Simulation summary

At the DFT (PBEsol) level, As2 Mo1 Ta1 in Imm2 (remark: without LO-TO splitting) shows an ω$_{max}$(Γ) of 288 1/cm.
At the DD-RSH-CAM level, K2 Mg1 Na2 P4 Zn3 in Fmm2 ([100] axis strained uniaxially by +2%) shows a computed smallest valence-to-conduction band gap at the same k-point of 1.795 eV.
At the WC level, B20 PtAl in P2$_{1}$3 (-1.6% (111) biaxial strain) shows a computed band gap of 0.00 eV. In the lab, unstrained PtAl (P213) shows a band gap of 0 eV (a metal, no gap).
At the DFT (PBEsol) level, Au2 S1 Te1 in Cmc2$_{1}$ shows a ΔE$_{f}$ of 0.07 eV/atom.
According to HSE06 hybrid DFT, As1 P1 Zr4 in Imma has a V/N of 19.0 Å³/atom.
At the r2SCAN meta-GGA level, nickel orthogermanate (Ni$_{2}$GeO$_{4}$) in Fd$\bar{3}$m (+2% (001) biaxial strain) shows a V/N of 10.1 Å³/atom.
At the PET-MAD-S 1.6 (machine-learned potential) level, B1 In2 Ir2 in Immm shows a ΔE$_{f}$ of -0.35 eV/atom.
At the r2SCAN meta-GGA level, Mg1 O2 Zn1 in Pmmn (+2% (100) biaxial strain) shows an a-axis lattice constant of 2.967 Å, a b-axis length of 4.316 Å, a unit-cell parameter c of 6.108 Å, a calculated density of 5.166 g/cm³, an average distance from each atom to its closest neighbor of 2.116 Å and a minimum first-shell coordination distance d$_{min}$ of Mg of 2.104 Å.